Simulation summary

Compound & Space group & System & measured & Theory & Result \\
\hline
ScMgGe & P63/mmc & - & - & r²SCAN & crystallographic density D$_{x}$ 4.149 g cm⁻³; ⟨d$_{NN}$⟩ 2.774 Å; cell length a 4.550 Å; unit-cell edge length c 6.337 Å; ⟨d$_{NN}$⟩ (Mg site, 7-fold coordination) 2.879 Å \\
WAlB MAB phase & - & - & a = 3.202, b = 13.906, c = 3.102 Å (single crystal, 293 K, single-crystal diffraction, on the paper's own axes) & GGA-PBEsol & crystallographic density D$_{x}$ 10.67 g cm⁻³; ⟨d$_{NN}$⟩ 2.160 Å; cell length a 3.194 Å; cell length b 13.92 Å; unit-cell edge length c 3.104 Å; ⟨d$_{NN}$⟩ (W site, 6-fold coordination) 2.357 Å \\
SnO$_{2}$ & Cc & - & SnO2 (P42/mnm): density = 6.99 g/cm³ & r²SCAN & crystallographic density D$_{x}$ 3.740 g cm⁻³; ⟨d$_{NN}$⟩ 1.940 Å; cell length a 5.668 Å; cell length b 9.971 Å; unit-cell edge length c 9.475 Å; conventional-cell β 90.88 degrees \\
Zr$_{3}$NbC$_{4}$ & Pm$\bar{3}$m & - & - & GGA-PBEsol & crystallographic density D$_{x}$ 7.026 g cm⁻³; ⟨d$_{NN}$⟩ 2.305 Å; cell length a 4.610 Å; mean nearest-neighbour (NN) distance of zirconium for a coordination number of 6 2.305 Å; mean nearest-neighbour (NN) distance of niobium for a coordination number of 6 2.305 Å \\
Mg$_{3}$PbSe$_{4}$ & Pm$\bar{3}$m & - & - & GGA-PBEsol & crystallographic density D$_{x}$ 5.414 g cm⁻³; ⟨d$_{NN}$⟩ 2.838 Å; cell length a 5.675 Å; mean nearest-neighbour (NN) distance of lead for a coordination number of 6 2.838 Å; mean nearest-neighbour (NN) distance of magnesium for a coordination number of 6 2.838 Å \\
Hf$_{2}$TiCN$_{2}$ & P$\bar{3}$m1 & - & - & GGA-PBEsol & crystallographic density D$_{x}$ 11.18 g cm⁻³; ⟨d$_{NN}$⟩ 2.211 Å; cell length a 3.157 Å; unit-cell edge length c 7.659 Å; ⟨d$_{NN}$⟩ (Ti site, 6-fold coordination) 2.170 Å \\
ZnPt & Pm$\bar{3}$m & - & - & GGA-PBEsol & crystallographic density D$_{x}$ 15.50 g cm⁻³; ⟨d$_{NN}$⟩ 2.627 Å; cell length a 3.033 Å; ⟨d$_{NN}$⟩ (Zn site, 8-fold coordination) 2.627 Å \\
zinc-blende CdTe & F$\bar{4}$3m & (001) biaxial strain, ε = -0.5% & unstrained CdTe (F-43m): density = 5.85 g/cm³ (300 K) & GGA-PBEsol & crystallographic density D$_{x}$ 5.820 g cm⁻³; ⟨d$_{NN}$⟩ 2.812 Å; shortest center-to-vertex distance in the Cd coordination polyhedron 2.812 Å; first-shell Cd bond distance (max.) 2.812 Å; strain perpendicular to the (001) plane 0.678 % \\